Pt2SrSb2 (P4/nmm)
functional: DFT (r2SCAN)
formation energy: -0.85 eV/atom

TiLi2Cl6 (C2/m)
functional: vdW-DF-cx
formation energy: -1.81 eV/atom

NaLu2Ir (Fm-3m)
functional: DFT-PBE
formation energy: -0.33 eV/atom

BaRbH3 (R-3)
functional: r2SCAN+rVV10
formation energy: -0.39 eV/atom

Bi2TeO6 (Cmce)
functional: DFT (r2SCAN)
formation energy: -1.25 eV/atom

FeGaO2Cl2 (P21)
functional: r2SCAN+U
formation energy: -1.56 eV/atom

MgPtAs (F-43m)
functional: DFT (r2SCAN)
formation energy: -0.67 eV/atom

NbSrN2 (R-3m)
functional: DFT (r2SCAN)
formation energy: -1.15 eV/atom

Ba3Mg4Si4 (I4/mmm)
functional: DFT-PBE
formation energy: -0.38 eV/atom

Ru3Ta6La (P4/mmm)
functional: DFT (r2SCAN)
formation energy: -0.24 eV/atom

chloromagnesite (anhydrous magnesium chloride)
functional: r2SCAN+rVV10
formation energy: -2.21 eV/atom
observed: formation enthalpy = -641.7 kJ/mol, or -2.217 eV/atom (298 K, reviewed thermochemical data)

ScCF (C2/m)
functional: r2SCAN+rVV10
formation energy: -2.08 eV/atom